Simulation summary

orthorhombic PtNiAgCu5 in Pmm2; EAM (force field); lowest Γ-point phonon frequency excluding acoustic modes (imaginary reported as negative) 90.46 1/cm
monoclinic HfSe2 in P2_1/c, (100) in-plane biaxial strain of +1%; HSE06@PBE; calculated VBM–CBM gap 1.36 eV; vs experiment: unstrained HfSe2 (1T octahedral layered, P-3m1): band gap = 1.13 eV
orthorhombic SrCaTi2O6 in Cmmm; r2SCAN; formation energy from the elements -3.43 eV atom⁻¹
trigonal WMoSe3Te in P3m1; r2SCAN; calculated VBM–CBM gap 0.77 eV
trigonal WMoN2 in P-3m1; PBE (remark: doubtful: the cells may differ in a second way, such as a distortion that only some of them made, so their differences needn't come from the stated change); cell volume per atom 10.1 A^3/atom
tetragonal Sr2TiRuO6 in I4/m; revPBE; calculated VBM–CBM gap 0.00 eV
cubic PbP in Fm-3m, under 4 GPa pressure; LDA; average DOS within approximately ±0.2 eV of the Fermi level 0.335 states/eV per atom; average Fermi velocity 13.87 10⁵ m/s
tetragonal CrTaN2 in P4/mmm, spin-polarized, FM; PBEsol (remark: doubtful: it includes the strain energy of another functional's geometry); formation energy from the elements -0.90 eV atom⁻¹
trigonal MgGeNBi in P3m1; r2SCAN; lowest Γ-point phonon frequency excluding acoustic modes (imaginary reported as negative) 91.25 1/cm
LuVB4 in Pbam; PBE; highest spin moment of any atom 0.000 μ_B
WHfTe4, atomically thin sheet; PBE; length of lattice vector a 3.698 Å; length of lattice vector b 6.425 Å; mean distance to the closest neighbouring atom 2.791 Å; thickness t measured between outermost atomic centres 3.874 Å; minimum distance from W to its nearest neighbors 2.771 Å; first-shell W bond distance (max.) 2.793 Å
zinc-blende BeSe in F-43m, +2% uniaxial strain along [110]; PBEsol; cell volume per atom 17.1 A^3/atom
cubic CsTlI3 in Fm-3m; PBE; cell volume per atom 49.7 A^3/atom
hexagonal WMoS2Se2 in P-6m2, (0001) in-plane biaxial strain of -3%; PBE+D3(BJ); lowest Γ-point phonon frequency excluding acoustic modes (imaginary reported as negative) 35.30 1/cm
YAlO3 in R32, -1.2% uniaxial strain along [1-100]; PBE; calculated VBM–CBM gap 4.32 eV
rhombohedral AuAl in R-3m; r2SCAN; bulk modulus B 114 GPa
theta-Al2O3, applied [010]–[100] shear of +1.5%; LDA; average electron effective mass 0.39 mₑ
tetragonal Ru2PtCoAl2 in P4mm; SevenNet-0 (machine-learned potential); VRH shear modulus G 43.07 GPa; Hill-averaged Young's modulus 120.5 GPa; elastic constant C11 221.0 GPa; elastic constant C12 179.3 GPa; elastic constant C13 186.2 GPa; elastic constant C33 238.4 GPa
trigonal MnVP2 in P-3m1; r2SCAN; average DOS within approximately ±0.2 eV of the Fermi level 0.515 states/eV per atom; average Fermi velocity 3.100 10⁵ m/s; spin polarization ratio near the Fermi energy -23.25 %; highest spin moment of any atom 2.589 μ_B
MnFeNiO4 in Imma; vdW-DF2; net magnetic moment μ 0.14 μB per atom
Al4As3Sb in Amm2; PET-OMat-S (machine-learned potential); VRH shear modulus G 35.53 GPa; Hill-averaged Young's modulus 89.32 GPa; ν_H 0.257; empirically estimated Vickers hardness 5.364 GPa; longitudinal wave velocity of the polycrystalline aggregate 5.383 km/s; polycrystalline transverse sound velocity 3.078 km/s
rhombohedral AlBAs2 in R3m, under uniaxial strain of +3% in the [0001] direction; PW91 (remark: without LO-TO splitting); maximum zone-center phonon frequency (no LO-TO splitting) 587 1/cm
BaSr2Sn3O9 in P4/mmm, -0.8% biaxial strain in the (001) plane; rigid-ion Morse (force field); strain energy 1.754 meV/atom; mean biaxial stress (tension positive) -2.615 GPa
tetragonal Na4Mn4PAs3 in P4mm; PW91 (remark: doubtful: it includes the strain energy of another functional's geometry); formation energy from the elements -0.44 eV atom⁻¹